Simulation summary

1. WNi7 (#187), neutral tungsten antisite on the nickel site (W_Ni) (site 3 of 3), 24-atom cell, W-rich: r²SCAN defect formation enthalpy ΔHf 0.72 eV
2. PbSnSe2 (#65): PBEsol V/N 27.3 Å³ per atom
3. FrAg2CuSe2 (C2/m): DD-r²SCANH calculated max. energy gap near EF 3.427 eV, calculated occupied-unoccupied gap 3.427 eV
4. wurtzite cadmium selenide, (10-10) slab, 11.2 Å film: vdW-DF2 calculated minimum direct band gap 1.175 eV; vs lab value: bulk CdSe (hexagonal, P63mc): band gap 1.7 eV
5. LaBS3 (#11): SevenNet-0 (machine-learned potential) frequency of the lowest Γ-point optical mode (negative values denote imaginary frequencies) 54.78 1/cm
6. Pb4SnSe2Te3 (#44): LDA (remark: doubtful: it includes the strain energy of another functional's geometry) formation energy per atom -0.36 eV/atom
7. Hf4CoAg (#123), (101) slab, 9.1 Å film: HSE06 DOS near EF (about ±0.2 eV) 0.618 states/eV per atom, spin polarisation of the electronic states near the Fermi level 1.29 %
8. LN-type zinc metastannate: PBEsol density ρ 6.861 g/cm^3, mean NN distance 2.007 Å, lattice parameter a 5.273 Å, lattice parameter c 13.99 Å, avg. distance from Sn to its 3 NNs 2.045 Å; vs lab value: a = 5.262, c = 14.003 Å (powder)
9. RuAl2 (#139), (001) slab, 16.8 Å film: WC (remark: doubtful: it includes the strain energy of another functional's geometry) surface energy 1.74 J m⁻²
10. Li2TeI6, Se substituting for Te in a sheet, 1 in 7: r²SCAN (remark: doubtful: it includes the strain energy of another functional's geometry) substitution energy E_sub 1.10 eV
11. BaAl2S4 (Cccm): PBEsol formation energy per atom -1.51 eV/atom
12. YRhZn4 (#216): LDA V/N 14.5 Å³ per atom
13. TiCoNiZn (#119): PET-OMat-S (machine-learned potential) frequency of the lowest Γ-point optical mode (negative values denote imaginary frequencies) 177.0 1/cm
14. Cu2AlTeSe2 (#8), phosphorus-on-tellurium substitution (P_Te), 1 in 6: r²SCAN substitution energy E_sub 0.72 eV
15. Ti2Mn3Si (#194): HSE06 (remark: doubtful: it includes the strain energy of another functional's geometry) formation energy per atom 0.43 eV/atom
16. Sc2TiZn3 (#123), (101) slab, 12.3 Å film: HSE06 DOS near EF (about ±0.2 eV) 0.704 states/eV per atom
17. VMnAl2 (F-43m): r²SCAN lattice parameter a 5.877 Å, density ρ 5.229 g/cm^3, mean NN distance 2.545 Å, minimum atomic pair distance r_min 2.545 Å
18. Sc2VC2 (#15), (010) slab, 4.8 Å film: r²SCAN electron work function 2.96 eV
19. RuNbO4 (I41md): HSE06 magnetic moment 0.17 Bohr magnetons per atom
20. Sc4Pd2Al (R-3m), neutral Al interstitial, 28-atom cell: v2-sregTM DOS near EF (about ±0.4 eV) 0.797 states/eV per atom
21. Hf2CoAu (P21/m), (010) surface, 8.3 Å film: r²SCAN mean NN distance 2.544 Å, distance between the top and bottom atomic planes of the slab 6.395 Å, minimum atomic pair distance r_min 2.465 Å
22. Cd4HgSe2Te3 (R3m), (010) surface, 6.7 Å film: PBEsol surface energy 0.27 J m⁻²
23. NaTi2Cl6 (#162), neutral titanium vacancy defect (Vac_Ti), 27-atom cell: HSE06 calculated occupied-unoccupied gap 1.458 eV, net spin magnetic moment per cell 5 μ_B, maximum site-projected spin moment 0.909 μ_B
24. Mg2Zn4GeO8 (#139): LDA (remark: doubtful: it includes the strain energy of another functional's geometry) formation energy per atom -2.09 eV/atom